DFT results

Crystal, Space group, Case, Theory, Remark, Calculated bandgap [eV], measured
MgMn2Pt9, "P4/mmm, tetragonal", -, HSE, -, 0.0, -
Ca3PdGa3Ge2, "P-62m, hexagonal", +1% (0001) biaxial strain, LAK, -, 0.0, -
ScHSSe, "Cmc21, orthorhombic", "+3% equibiaxial strain in (010), other strain components zero", HSE06+D3(BJ), -, 2.2, -
V6WCr, "P4/mmm, tetragonal", -, GGA-PBEsol, -, 0.0, -
HfZrSe10, Amm2, -2.4% biaxial strain in the (001) plane, GGA-PBEsol, -, 0.0, -
α-Bi2O3, P21/c, -, GGA-PBEsol, -, 2.1, band gap = 2.8 eV (approximate)
alpha-selenium(IV) oxide, -, -, M11-L, -, 4.2, -
LuCuP2, "P4/nmm, tetragonal", -, HSE, -, 0.0, -
MgSnCSe, Aem2, -, r²SCAN, doubtful: the gap is so narrow that the bands may be crossed or inverted, 0.1, -
selenium, "C2/c, monoclinic", +1% (001) biaxial strain, rMS-RPBEl, -, 1.2, "unstrained Se (hexagonal, P3121): band gap = 1.74 eV (300 K, direct)"
Zn3N2, R-3c, -, vdW-DF2, -, 0.0, "Zn3N2 (cubic anti-bixbyite, Ia-3): optical gap = 1.35 eV (film, optical transmittance and reflectance)"
BaLaS2F, P4/nmm, -, HSE, -, 1.3, -
MnFe2Si, "P4/mmm, tetragonal", -, optPBE-vdW, -, 0.0, -
Ba2MnS3, "Pnma, orthorhombic", keeping the Ba2ZnS3 lattice, HSE, -, 2.2, -
CSi5, "C222, orthorhombic", +3% (010) biaxial strain, GFN1-xTB (tight binding), doubtful: the gap is so narrow that the bands may be crossed or inverted, 0.1, -
Pt7Co, "Fm-3m, cubic", keeping the Ru7Co lattice, HISS, -, 0.0, -
Cs2Pb2AsP, "R3m, rhombohedral", -, GW (G0W0 from PBE), -, 0.7, -
Ca2Pd4As3Sb, P-4m2, -, WC, -, 0.0, -
Sb8Se9, R-3m, +1% biaxial strain in the (0001) plane, HSE, -, 0.0, -
Ti3SnC, "Pm-3m, cubic", -, rSCAN, -, 0.0, -
ordered CdSe0.125Te0.875, "R3m, rhombohedral", -, PBEsol+D3, -, 0.4, -
WAlO4, Cmmm, +0.75% uniaxial strain along [010], GGA-PBEsol, -, 0.0, -
MnFe2Si3, "Cmmm, orthorhombic", keeping the MnFe2Ge3 lattice, r²SCAN+rVV10, -, 0.0, -
Pd3Ni2, "C2/c, monoclinic", opposite spins on successive (001) layers, HSE, -, 0.0, -